- wurtzite InN (space group P63mc): HSE06 hybrid DFT calculated smallest direct gap 0.710 eV; vs measured: band gap = 0.7 eV (300 K, direct)
- tetragonal magnesium chromium oxide (MgCr$_2$O$_4$) (space group I4$_1$/amd, tetragonal), under biaxial strain of +1% in the (001) plane: r2SCAN meta-GGA lattice constant a 5.985 Å, lattice constant c 8.149 Å, density 4.376 g/cm³, mean distance to the nearest neighbour 1.977 Å, shortest distance from Mg to its first shell of neighbours 1.969 Å, longest distance from Mg to its first shell of neighbours 1.969 Å; vs measured: unstrained MgCr2O4 (I41/amd): a = 5.892, c = 8.317 Å (diffraction); unstrained MgCr2O4 (spinel, Fd-3m): density = 4.43 g/cm³ (calculated X-ray density)
- rhombohedral Cd$_2$STe (space group R3m, rhombohedral), +3% axial strain in the [1-100] direction: DFT (PBEsol) energy relative to the unstrained cell 3.301 meV/atom, uniaxial stress, positive in tension 1.334 GPa
- orthorhombic lead silicide (Pb$_3$Si$_5$) (space group Pmm2, orthorhombic), +0.5% axial strain in the [100] direction: r2SCAN meta-GGA lattice constant a 4.079 Å, lattice constant b 4.240 Å, lattice constant c 12.45 Å, density 5.878 g/cm³, mean distance to the nearest neighbour 2.506 Å, shortest distance from Si to its first shell of neighbours 2.403 Å
- hexagonal mercury sulfide (HgS) (space group P6$_3$mc, hexagonal), +1% axial strain in the [11-20] direction: Stillinger-Weber (force field) energy relative to the unstrained cell 0.529 meV/atom, uniaxial stress, positive in tension 0.671 GPa
- tetragonal Sc-Cu-Ag-Al compound Sc$_4$CuAgAl$_2$ (space group P4/mmm, tetragonal): MACE-MPA-0 (machine-learned potential) (remark: without LO-TO splitting) highest zone-center phonon 264 cm⁻¹
- B2 GdCd, using the GdMg cell parameters: DFT (PBEsol) magnetic moment 3.78 μB per atom
- cubic Y$_4$PSe$_3$ (space group Pm-3m, cubic): DFT (PBE) volume 23.6 Å³ per atom